First-principles data

Br4CsHfI2Rb (Cm) / rSCAN / enthalpy of mixing ΔH_mix from the C2/m end members Rb2HfBr4I2 and Cs2HfBr4I2: 2.643 meV per atom
LiAgGa2Se3Te (P1) / PBE0 / theoretical electronic band gap: 2.8 eV
Ag2BaGaSn (Imm2) / DFT-PBEsol / room-temperature resistivity: 51 uOhm cm
Cl2INa (C2/c), (001) in-plane biaxial strain of +2% / DFT-r2SCAN (remark: without LO-TO splitting) / highest phonon wavenumber at q = 0 (without LO–TO splitting): 261 cm⁻¹
AgGe2PdY (I-4m2) / PBEsol+SOC / density of states within about 0.2 eV of the Fermi energy: 0.331 states/eV per atom
BiIn5Sb2SnTe (P1) / MACE-MPA-0+D3(BJ) (machine-learned potential) / V/N: 36 Å³/atom
AsMoSb (Cmc21) / DFT (LDA) / formation energy: 0.0 eV per atom
AlI6Rh (C2) / DFT-r2SCAN (remark: doubtful: it includes the strain energy of another functional's geometry) / formation energy: -0.7 eV per atom
Au2Cs3I (Immm) / vdW-DF3-opt1 (remark: without LO-TO splitting) / highest phonon wavenumber at q = 0 (without LO–TO splitting): 94 cm⁻¹
CoNi2Y3 (P4/mmm) / optB86b-vdW / density of states within about 0.2 eV of the Fermi energy: 0.640 states/eV per atom / spin polarisation in the vicinity of the Fermi level: 0.65 % / largest local magnetic moment (spin contribution): 0.741 μB
F6LiTlZr (P312), with the lattice vectors of LiTlTiF6 / PET-OMat-S (machine-learned potential) (remark: without LO-TO splitting) / highest phonon wavenumber at q = 0 (without LO–TO splitting): 569 cm⁻¹
F3Sb (Cmcm) / r2SCANh / theoretical electronic band gap: 4.9 eV; vs measured: F3Sb (Ama2): optical gap 4.3 eV (UV-vis-NIR absorption edge)